Calculated properties

| formula | space group | functional | volume [Å³/atom] | measured |
|---|---|---|---|---|
| HgTlSbS$_3$ | P2$_1$/m | r2SCAN+rVV10 | 26 | - |
| weberite-type NbNd3O7 | Cmcm | r²SCAN | 14 | volume = 14.20 Å³/atom (diffraction) |
| Pd$_8$Ru | I4/mmm | r²SCAN | 15 | - |
| Cu$_4$La | I4/mmm | r²SCAN | 17 | Cu4La (I-4m2): volume = 16.92 Å³/atom (diffraction) |
| PtNiFeV | I$\bar{4}$m2 | r²SCAN | 13 | - |
| TaNi14Sn | P4/mmm | r²SCAN | 11 | - |
| CdInCl3 | Pnma | r2SCAN+rVV10 | 26 | - |
| Cu2PtO4 | C2/m | r²SCAN | 11 | - |
| ZnRuCoY$_2$ | Imm2 | r²SCAN | 19 | - |
| PrPdZn | P-62m | r²SCAN | 21 | - |
| Ga$_3$Pt$_2$Rh$_3$ | Immm | r²SCAN | 14 | - |
| SnAgTe$_2$ | R$\bar{3}$m | r2SCAN+rVV10 | 27 | - |